crystal & space group & case & functional & remark & result & expt. \\
\hline
Zn$_2$Si$_2$PAs$_3$ & C2, monoclinic & - & HSE06 hybrid DFT & - & calculated E$_g$ 1.82 eV & - \\
In$_2$P$_2$S$_2$Te$_5$Se & P1, triclinic & - & r2SCAN meta-GGA & - & unit-cell edge length a 6.650 Å; lattice parameter b 6.794 Å; crystallographic density D$_x$ 4.531 g/cm³; average nearest-neighbor distance 2.329 Å; shortest bond length from S to its first coordination sphere 2.049 Å; distance from sulfur to the furthest atom in its first coordination sphere 2.051 Å & - \\
Ir$_2$VW & P4/mmm, tetragonal & - & r2SCAN meta-GGA & - & cell volume per atom 14.3 Å3/atom & - \\
PdCo$_2$Pt & P4mm, tetragonal & on the lattice of FeCo2Pd & GGA-PBEsol & - & net magnetic moment μ 0.98 μ_B/atom & - \\
L12 NbCo3 & Pm-3m & - & GGA-PBEsol & - & enthalpy of formation -0.21 eV/atom & NbCo3 (phase not stated): formation enthalpy -14.1 kcal/mol (298 K) \\
CrVMoNbC$_2$ & P4mm, tetragonal & - & HSEsol & - & cell volume per atom 11.1 Å3/atom & - \\
Ni3Sn & P63/mmc & +2.4% uniaxial strain along [1-100] & r2SCAN meta-GGA & - & lowest zone-centre optic mode frequency (negative when imaginary) 96.53 cm-1 & - \\
CdHg4S4Se & R3m & - & GGA-PBEsol & without LO-TO splitting & highest Γ-point phonon frequency 283 cm-1 & - \\
AgPdSc & Cmcm, orthorhombic & - & GGA-PBEsol & - & DOS within ~0.2 eV of E$_F$ 0.485 states/eV per atom; Voigt–Reuss–Hill shear modulus 38.96 GPa; modulus of elasticity (Hill average) 105.5 GPa; Voigt-Reuss-Hill Poisson ratio ν$_{VRH}$ 0.353; longitudinal sound speed in the polycrystalline material 4.513 km/s; aggregate shear-wave velocity V$_S$ 2.149 km/s & - \\
IrBaNaH$_6$ & F$\bar{4}$3m, cubic & - & GGA-PBEsol & - & lowest zone-centre optic mode frequency (negative when imaginary) 110.2 cm-1; mean electronic dielectric constant ε$_∞$ 3.863; orientationally averaged refractive index in the long-wavelength limit 1.966; birefringence Δn (n$_e$ − n$_o$) 0.000 & - \\
Sr3Ca3Pt3Ag2Au & C2 & +2.4% biaxial strain in the (100) plane & r2SCAN meta-GGA & - & distance from silver to the furthest atom in its first coordination sphere 3.450 Å; (100) out-of-plane strain -1.578 % & - \\
IrNb$_5$ & Cmmm, orthorhombic & - & HSE06 hybrid DFT & - & lowest zone-centre optic mode frequency (negative when imaginary) 132.8 cm-1 & - \\
Sr2CaSbBrCl2 & P4/mmm & - & r2SCAN meta-GGA & - & cell volume per atom 34.8 Å3/atom & - \\
TaHfB$_4$ & P6/mmm, hexagonal & - & revTPSS & - & cell volume per atom 9.4 Å3/atom & - \\
Ga$_2$K$_2$S$_2$TeSe & Pm, monoclinic & - & GGA-PBEsol & - & lowest zone-centre optic mode frequency (negative when imaginary) 10.02 cm-1 & - \\
ordered AlP$_{0.4}$As$_{0.6}$ & I$\bar{4}$m2, tetragonal & +1% biaxial strain in the (110) plane & r2SCAN+D3(BJ)-ATM & - & mean electronic dielectric constant ε$_∞$ 7.879; orientationally averaged refractive index in the long-wavelength limit 2.807 & - \\
Ga5In2As4Sb3 & R3m & - & SevenNet-l3i5 (machine-learned potential) & - & bulk modulus 43 GPa & - \\
A15 PtV$_3$ & - & +0.75% uniaxial strain along [110] & CHGNet 0.3.0 (machine-learned potential) & - & lowest zone-centre optic mode frequency (negative when imaginary) -30.26 cm-1 & - \\
Mo2IrSi3 & P4/mmm & - & r2SCAN meta-GGA & without LO-TO splitting & highest Γ-point phonon frequency 369 cm-1 & - \\
NiCo$_2$FeN & P4/mmm, tetragonal & on the lattice of FeCo2PdN & r2SCAN+rVV10 & - & net magnetic moment μ 1.38 μ_B/atom & - \\
In$_3$Co$_2$Nb$_3$ & P$\bar{6}$2m, hexagonal & - & r2SCAN meta-GGA & - & unit-cell edge length a 7.184 Å; unit cell dimension c 3.089 Å; crystallographic density D$_x$ 8.912 g/cm³; average nearest-neighbor distance 2.708 Å & - \\
Au3As & Pm-3m & - & AFQMC & - & E$_{coh}$ per atom 2.807 eV/atom & - \\
Cu$_2$CaSiTe$_4$ & I$\bar{4}$2m, tetragonal & - & GGA-PBEsol & without LO-TO splitting & highest Γ-point phonon frequency 353 cm-1 & - \\
Sn$_2$ZrS$_2$Se$_4$ & P3m1, trigonal & - & PET-OMat-S+D3(BJ) (machine-learned potential) & without LO-TO splitting & highest Γ-point phonon frequency 315 cm-1 & - \\
CsClF$_6$ & R$\bar{3}$, rhombohedral & - & r2SCAN meta-GGA & - & cell volume per atom 17.2 Å3/atom & - \\
Pt$_2$Nb & Immm, orthorhombic & - & r2SCAN meta-GGA & - & unit-cell edge length a 2.807 Å; lattice parameter b 3.971 Å; unit cell dimension c 8.518 Å; crystallographic density D$_x$ 16.90 g/cm³; average nearest-neighbor distance 2.802 Å & a = 2.801, b = 3.951, c = 8.459 Å (diffraction, on the paper's own axes) \\
Na2AuCuSe2 & C2/m & - & r2SCAN+D3(BJ)-ATM & - & calculated E$_g$ 0.83 eV & - \\
ZnPdSc & Cmcm, orthorhombic & - & DFT-LDA & - & enthalpy of formation -0.73 eV/atom & - \\
LaLuNb2O8 & Cm & - & HISS & - & calculated E$_g$ 5.08 eV & - \\
MgRu$_2$V & Fm$\bar{3}$m, cubic & at 10 GPa & PET-MAD-S 1.6 (machine-learned potential) & - & cell volume per atom 13.1 Å3/atom & - \\
Ti6InBi & P-6m2 & - & SCAN & doubtful: it includes the strain energy of another functional's geometry & energy of mixing ΔE$_{mix}$ (reference states: Ti$_3$In and Ti$_3$Bi, both in space group P63/mmc) -11.74 meV per atom & - \\
La$_2$SbSe & C2/m, monoclinic & - & GGA-PBEsol & - & calculated E$_g$ 0.00 eV & - \\